DFT results

According to r²SCAN, the (01-12) surface of R8 Ge in R-3 has a work function of 4.53 eV. In experiments on Ge (Fd-3m), the work function is 4.4 eV (300 K).

At the r²SCAN+rVV10 level, a (111)-oriented surface of ZnF2 in Pbcn, #60 shows a surface energy of 0.78 J/m2.

At the r²SCAN level, La6Cu5GaAl18 in P4mm shows a density of 4.78 g/cm³, an energy above competing phases of 8 meV/atom, a cohesive energy of 4.20 eV/atom and a states at Fermi level of 0.23 per eV per atom.

According to r²SCAN+rVV10, TaIr in Cmcm has a computed band gap of 0.00 eV.

According to r²SCAN, TiWN2 in Imm2, #44 has a computed least direct gap of 0.30 eV.

According to r²SCAN+rVV10, Rb2MgBr4 in I4/mmm has a density of 3.66 g/cm³, an energy above competing phases of 8 meV/atom and a cohesive energy of 3.23 eV/atom.

At the r²SCAN level, a (321)-oriented surface of Fe6CoPt in Pm-3, #200 shows a work function of 4.21 eV.

According to r²SCAN+U, WO3 in P6mm, #183 has a volume of 15.2 Å³/atom. Experiment gives WO3 (P21/c) a volume of 13.24 Å³/atom (diffraction).